YReSi (Pnma)
functional: DFT (r2SCAN)
formation enthalpy: -0.55 eV atom⁻¹

AgF (P63/mmc)
functional: hybrid DFT (HSE06)
calculated E_gap: 1.49 eV
observed: AgF (rocksalt, Fm-3m): band gap = 2.8 eV (indirect)

CaSnO3 (Pnma)
functional: the RPA on formation and cohesion (on PBEsol's orbitals)
E_coh (RPA): 4.85 eV atom⁻¹

La2Zn17 (R-3m)
functional: DFT-PBE
mean atomic volume: 16.9 Å³/atom
observed: volume = 16.89 Å³/atom (diffraction)

ScRuSn (P-62m)
functional: DFT (r2SCAN)
ρ_calc: 7.81 g/cc
E_compound − E_competing phases: 66 meV atom⁻¹
cohesive energy: 5.04 eV atom⁻¹
electronic density of states at the Fermi level N(E_F): 0.29 per eV per atom

Mn3Zn (Cmcm)
functional: DFT (r2SCAN)
mean atomic volume: 14.5 Å³/atom

EuGd2S4 (I-42d)
functional: DFT-PBE
calculated smallest direct gap: 0.20 eV

Na2ZnO2 (Ibam)
functional: DFT (r2SCAN)
mean atomic volume: 13.1 Å³/atom

Ba3P14 (P-4m2)
functional: r2SCAN+rVV10
mean atomic volume: 26.4 Å³/atom
observed: Ba3P14 (P21/c): volume = 24.94 Å³/atom (diffraction)

Cs2Mo3O10 (C2/c)
functional: hybrid DFT (HSE06)
mean atomic volume: 20.1 Å³/atom

MnUO4 (Imma)
functional: r2SCAN+U+rVV10
calculated E_gap: 0.60 eV

InTiO3 (R-3), no spin
functional: r2SCAN+U
formation enthalpy: -2.41 eV atom⁻¹